Computed values

YRu3AlP in P-6m2 was studied in PET-OMat-S (machine-learned potential) (remark: without LO-TO splitting), where its highest zone-center phonon frequency equals 438 cm⁻¹. Zr3NbTa6Si8 in P1 was studied in MACE-MPA-0 (machine-learned potential), where its lowest optical phonon at the zone centre (negative if imaginary) equals 83.80 cm⁻¹. Within PET-OMat-S (machine-learned potential), InBP2 in P3m1, no. 156 (+1.5% biaxial strain in the (0001) plane) is found to have a volume of 18 Å³ per atom. Within MACE-MPA-0 (machine-learned potential), calcium metaniobate (CaNb2O6) in C2/m, no. 12 is found to have a formation energy of -3.0 eV per atom. Measurements on CaNb2O6 (Pbcn) find a formation enthalpy of -2664 kJ/mol (powder, 298.15 K). BiSe2 in C2/m (-3.6% uniaxial strain along [010]) was studied in rev-vdW-DF2, where its calculated band gap equals 0.5 eV. titanium dioxide-II was studied in vdW-DF-C09, where its volume equals 10 Å³ per atom. Measurements on TiO2 (P42/mnm) find a volume of 10.38 Å³/atom (diffraction). Within HSE12s, VCo2Sn in Fm-3m, no. 225 (remark: doubtful: the cell isn't fully relaxed) is found to have a net magnetic moment of 1.6 μB per atom. In the lab, it shows a saturation moment per atom of 0.302 μB (L2_1 Heusler). alpha-oxygen (started as C2/c) was studied in rVV10, where its shear modulus (Hill average) equals 1.88 GPa, its Young's modulus (Hill average) equals 5.05 GPa, its largest spin moment on one atom equals 0.644 μB, its energy relative to the C2/m structure equals -0.01 meV/atom and its Poisson's ratio (Hill average) equals 0.344. Within HSE06, HfZr5GaSb2 in Amm2, no. 38 (-3% biaxial strain in the (001) plane) is found to have a density of states within about 0.2 eV of the Fermi level of 0.259 states/eV per atom, an energy relative to the unstrained cell of 28.41 meV/atom and a mean in-plane stress, positive in tension of -7.147 GPa. Within PBEsol, Hf2Rh2Zn in Immm (on the lattice of Hf2Co2Zn) is found to have a density of states within about 0.2 eV of the Fermi level of 0.748 states/eV per atom. Within SCAN, NiAs-type PtSn is found to have a density of states within about 0.2 eV of the Fermi level of 0.342 states/eV per atom and a mean Fermi velocity of 10.33 10⁵ m/s. Within HSE06, Lu4FeCd3 in P4/mmm is found to have a volume of 23 Å³ per atom. CaTiCl6 in R-3, no. 148 was studied in SCAN+rVV10, where its formation energy equals -2.2 eV per atom. Mg2TaS3 in P-3m1, no. 164 was studied in rSCAN, where its density of states within about 0.2 eV of the Fermi level equals 0.252 states/eV per atom. Within M06-HF, stannite Cu2ZnSiTe4 (+1.6% biaxial strain in the (001) plane) is found to have a calculated smallest direct gap of 5.878 eV. Experimentally, unstrained Cu2ZnSiTe4 (tetragonal, I-42m) has a band gap of 1.47 eV. potassium hexafluorobismuthate (KBiF6) in R-3, no. 148 was studied in PBEsol, where its mean electron effective mass equals 1.10 electron masses.